Calculated properties

DFT-PBE run on K₆SbBi [P6̄m2, hexagonal] finished: ΔH_f = -0.4 eV atom⁻¹
AM05 run on rubidium hexafluoronickelate(IV) [Fm3̄m, cubic], +3% biaxial strain in the (001) plane finished: cell volume per atom = 18 A^3/atom; vs measured: unstrained Rb2NiF6 (Fm-3m): volume 16.83 Å³/atom (diffraction)
PBE+SOC run on germanium monosulfide, nanosheet, on the lattice of GeSe finished: calculated direct band gap = 1.785 eV
PET-OMat-S (machine-learned potential) run on ordered Al₀.₆₂₅Ga₀.₃₇₅N [P4̄, tetragonal], -3.6% biaxial strain in the (100) plane finished: cell volume per atom = 11 A^3/atom
SevenNet-l3i5 (machine-learned potential) run on MgSnO₂ [Imma, orthorhombic], Imm2 order finished: cell volume per atom = 18 A^3/atom
DFT-r2SCAN run on LiCr₃O₈ [Pnnm, orthorhombic], spins alternating (001) planes finished: net magnetization = 0.0 μ_B/atom
PBE+U run on trimanganese tetroxide [Fdd2, orthorhombic] finished: net magnetization = 0.0 μ_B/atom; vs measured: Mn3O4 (spinel): saturation moment per atom 0.264 μB (4 K)
DFT (LDA) run on GaAl₂N₃ [Immm, orthorhombic], +0.8% uniaxial strain along [100] finished: calculated E_g = 2.6 eV; vs measured: GaAl2N3 (alloy, P63mc): band gap 4.87 eV (film, optical transmittance and reflectance)
PBE+D3(BJ) run on CdSnZn₂O₄ [Imm2, orthorhombic] finished: ΔH_f = -1.0 eV atom⁻¹
DFT-PBEsol run on LiZn₂O₃ [C2/c, monoclinic], -2.4% uniaxial strain along [010], other dimensions held finished: calculated E_g = 0.0 eV
PET-OMat-S (machine-learned potential) run on Co₃PdSi₄ [R3, rhombohedral] finished: Hill shear modulus = 82.43 GPa, polycrystalline Young's modulus (Hill) = 217.3 GPa, elastic stiffness c11 = 310.6 GPa, elastic stiffness c12 = 141.0 GPa, elastic stiffness c13 = 139.8 GPa, elastic stiffness c33 = 331.2 GPa
PET-MAD-S 1.6 (machine-learned potential) run on AlY₆Li [P6̄m2, hexagonal] finished: elastic stiffness c44 = 10.25 GPa
DFT-HSE06 run on Fe₃SO₆ [R3, rhombohedral] finished: calculated E_g = 0.0 eV
DFT-PBEsol run on YScIn₂N₄ [Pm, monoclinic] finished: cell volume per atom = 13 A^3/atom
DFT-HSE06 run on SnSSe, nanosheet finished: calculated direct band gap = 1.899 eV
optB86b-vdW run on rutile manganese dioxide (remark: not the ground state) finished: largest single-site spin moment (m_max) = 2.672 μ_B; vs measured: ordered moment 2.34 μB (rutile, for Mn, neutron scattering)
DFT-PBEsol run on ordered Na₀.₅Li₀.₅Br [P4/mmm, tetragonal], on the lattice of NaLiCl2 (remark: without LO-TO splitting) finished: ω_max(Γ) = 270 cm-1
optB88-vdW run on Ba2TiO4 [I4/mmm], on the lattice of Ba2HfO4 finished: Hill shear modulus = 51.86 GPa, polycrystalline Young's modulus (Hill) = 124.1 GPa, elastic stiffness c11 = 133.4 GPa, elastic stiffness c12 = 43.11 GPa, elastic stiffness c13 = 38.48 GPa
DFT-PBEsol run on ScNiSb [F-43m], on the lattice of YNiSb finished: mean distance to the closest neighbouring atom = 2.716 angstrom, avg. NN distance at the Sc site (4 neighbors) = 2.716 angstrom
DFT-PBEsol run on TeSnO4 [Cmmm] finished: cell volume per atom = 13 A^3/atom
DFT-PBEsol run on periclase (magnesia), +1% uniaxial strain along [111] finished: hole effective mass (harmonic mean over directions) = 0.866 m_e, strain energy per atom = 0.888 meV per atom, uniaxial tensile stress (negative in compression) = 3.359 GPa
GW (G0W0@PBE) run on zinc-blende InP [F-43m] finished: calculated E_g = 0.9 eV; vs measured: band gap 1.34 eV (zincblende, 300 K)
DFT-PBEsol run on LiBi₂NbO₆ [Pm, monoclinic] finished: hole effective mass (harmonic mean over directions) = 2.437 m_e
MACE-MPA-0 (machine-learned potential) run on Ru₂Co₂PtAl₅ [P4mm, tetragonal], -2.4% uniaxial strain along [001] finished: cell volume per atom = 13 A^3/atom